## KCrBr<sub>2</sub>F<sub>2</sub> (P-62m)
r2SCAN+U results
largest site-resolved magnetic moment: 2.44 Bohr magnetons
spontaneous magnetization: 0.00 T
energy gain of the FM state over the most stable alternative spin configuration: -17 meV per magnetic atom

## K2MnS2 (Ibam)
DFT-PBE results
density: 2.44 g/cm^3
formation energy with respect to competing phases: -36 meV/atom
E<sub>coh</sub>: 3.39 eV per atom

## Co<sub>2</sub>Be<sub>7</sub>Si<sub>2</sub> (P3m1)
DFT-PBE results
average volume per atom: 8.9 Å^3/atom

## GdCuPb (P6<sub>3</sub>/mmc)
DFT-r2SCAN results
net magnetization: 0.00 Bohr magnetons per atom

## RbBaGdH<sub>6</sub> (Cc)
DFT-r2SCAN results
density: 4.49 g/cm^3
formation energy with respect to competing phases: 32 meV/atom
E<sub>coh</sub>: 2.85 eV per atom

## Ag<sub>3</sub>Ni<sub>2</sub>F<sub>7</sub> (C2/m)
r2SCAN+U results
ΔH<sub>f</sub>: -1.66 eV per atom

## TlGaTe<sub>2</sub> (Pnma)
DFT-r2SCAN results
density: 6.51 g/cm^3
E<sub>coh</sub>: 2.77 eV per atom

## EuIrSi (Pnma)
DFT-r2SCAN results
bulk elastic modulus: 118 GPa

## LaAlF<sub>6</sub> (R-3m)
DFT-PBEsol results
net magnetization: 0.00 Bohr magnetons per atom

## CrB-type ThCo
DFT-r2SCAN results
density: 11.83 g/cm^3
formation energy with respect to competing phases: -55 meV/atom
E<sub>coh</sub>: 5.50 eV per atom
density of states at the Fermi energy: 0.65 per eV per atom

## Cu<sub>2</sub>GeSe<sub>3</sub> (I-4m2)
DFT-r2SCAN results
density: 5.49 g/cm^3
formation energy with respect to competing phases: 117 meV/atom
E<sub>coh</sub>: 3.40 eV per atom
density of states at the Fermi energy: 0.48 per eV per atom
experiment: Cu2GeSe3 (tetragonal): density 5.63 g/cm³ (300 K)

## CuCr<sub>2</sub>S<sub>4</sub> (C2/m)
DFT-PBE results
largest site-resolved magnetic moment: 2.24 Bohr magnetons
spontaneous magnetization: 0.00 T
abs((N_↑ − N_↓)/(N_↑ + N_↓)) at E<sub>F</sub>: 0.0 %
energy gain of the FM state over the most stable alternative spin configuration: -37 meV per magnetic atom
experiment: CuCr2S4 (Fd-3m): net moment 0.714 μB/atom

## CrWCl<sub>6</sub> (R3)
r2SCAN+U results
density: 3.73 g/cm^3
formation energy with respect to competing phases: 1 meV/atom

## BaZnO<sub>2</sub> (P3<sub>1</sub>21)
DFT-PBE results
density: 5.64 g/cm^3
formation energy with respect to competing phases: -16 meV/atom
E<sub>coh</sub>: 4.34 eV per atom

## LiUOsO6 (R3)
r2SCAN+U results
largest site-resolved magnetic moment: 1.22 Bohr magnetons
spontaneous magnetization: 0.00 T
energy gain of the FM state over the most stable alternative spin configuration: -61.2 meV per magnetic atom

## ZrV<sub>2</sub>N<sub>2</sub> (P2<sub>1</sub>2<sub>1</sub>2), no spin
DFT-PBE results
average volume per atom: 11.3 Å^3/atom

## K<sub>3</sub>As (Fm-3m)
r2SCAN+rVV10 results
net magnetization: 0.00 Bohr magnetons per atom

## LiPd<sub>2</sub>Si (Fm-3m), compare: mixture
DFT-PBEsol results
E<sub>g</sub> (PBEsol): 0.00 eV

## Fe4Ni (R-3m)
DFT-r2SCAN results
ΔH<sub>f</sub>: -0.04 eV per atom

## Y12Fe2Cu2Ag3 (Immm)
DFT-r2SCAN results
ΔH<sub>f</sub>: -0.08 eV per atom

## RbLuMg<sub>3</sub>Se<sub>5</sub> (P3m1)
r2SCAN+rVV10 results
density: 4.42 g/cm^3
formation energy with respect to competing phases: 37 meV/atom
E<sub>coh</sub>: 4.07 eV per atom

## Ac2AgO4 (I4/mmm)
DFT-r2SCAN results
ΔH<sub>f</sub>: -2.71 eV per atom

## CdGaAlTe<sub>4</sub> (Pc)
r2SCAN+rVV10 results
net magnetization: 0.00 Bohr magnetons per atom

## SrGdVO<sub>4</sub> (I4mm)
DFT-r2SCAN results
ΔH<sub>f</sub>: -3.16 eV per atom

## LaPdGe (I4<sub>1</sub>md)
DFT-r2SCAN results
net magnetization: 0.00 Bohr magnetons per atom

## Li<sub>4</sub>GeO<sub>4</sub> (Pc)
DFT-r2SCAN results
net magnetization: 0.00 Bohr magnetons per atom

## MgAl2Se4 (I-4)
DFT-HSE06 results
calculated direct band gap: 3.78 eV

## Mn5SbTe8 (R-3m)
r2SCAN+rVV10 results
ΔH<sub>f</sub>: -0.40 eV per atom

## Sc<sub>4</sub>PtB<sub>2</sub>As (I4/mcm)
DFT-r2SCAN results
average volume per atom: 15.8 Å^3/atom

## Zr2FeNiSi2 (P-62m)
DFT-r2SCAN results
bulk elastic modulus: 157 GPa

## CsAu<sub>2</sub>As (Pnma)
DFT-r2SCAN results
ΔH<sub>f</sub>: -0.45 eV per atom

## ScZr3Ni12 (P-6m2)
DFT-r2SCAN results
density: 8.37 g/cm^3
formation energy with respect to competing phases: -7 meV/atom
E<sub>coh</sub>: 5.25 eV per atom
density of states at the Fermi energy: 0.33 per eV per atom